Computed values

With GW (G0W0 from PBE), we obtain for RbAu3Se2 (P-3m1) ((0001) in-plane biaxial strain of +1.2%) a calculated direct gap Eg,dir of 2.183 eV.

Calculations on a sheet of NbWO4 with DFT (PBEsol) yield a formation energy from the elements of -2.2 eV/atom.

With DFT (PBE), we obtain for ZrCr3N4 (Cmmm) (pressurized to 3 GPa) a density of states within about 0.2 eV of the Fermi energy of 0.415 states/eV per atom, a degree of spin polarisation around EF of 33.29 % and a largest single-site spin moment (m_max) of 2.654 Bohr magnetons.

Calculations on InBN2 (Cm) (+3% uniaxial strain parallel to [010]) with DFT (LDA) yield an E_strained − E_unstrained of 14.62 meV per atom and an axial stress under uniaxial loading (tensile positive) of 13.82 GPa.

Calculations on SrCN2 (strontium cyanamide) (R-3m) (lattice parameters set to CaCN2 values) with optB88-vdW yield a lowest q = 0 optical phonon frequency ν_opt (minus sign if imaginary) of 283.6 1/cm.

As measured, V2O5 (Pmmn) has a smallest direct gap of 2.3 eV (powder, diffuse reflectance). Calculations on alpha-V2O5 (Pmmn) with r²SCAN+D3(BJ)-ATM yield a calculated direct gap Eg,dir of 2.415 eV.

With PET-MAD-S 1.6 (machine-learned potential), we obtain for MgSnPAs (R3m) a second-order elastic constant C44 of 19.73 GPa, a Poisson's ratio (Hill) of 0.320, a longitudinal wave velocity of the polycrystalline aggregate of 4.527 km/s, a transverse acoustic velocity vT in polycrystalline form of 2.328 km/s and a Debye temperature ΘD from the average sound velocity of 260.4 K.

With DFT (PBE), we obtain for ZrZn2Ge (P4/mmm) a density of states within about 0.2 eV of the Fermi energy of 0.347 states/eV per atom and a mean carrier speed at the Fermi energy of 6.877 10⁵ m/s.

With DFT (PBE), we obtain for BaCoSnSe4 (I-4) a formation energy from the elements of -0.7 eV/atom.

Calculations on Cs2SnBrClI4 (I4mm) with DFT (r2SCAN) yield a V/N of 43 Å³/atom.

With DFT (PBEsol), we obtain for Mn2FeNi9 (Cmmm) ((001) in-plane biaxial strain of +2%) a net magnetic moment μ of 1.2 μ_B/atom.

Calculations on Na2BiSbO6 (R3) with DFT (r2SCAN) yield a V/N of 14 Å³/atom.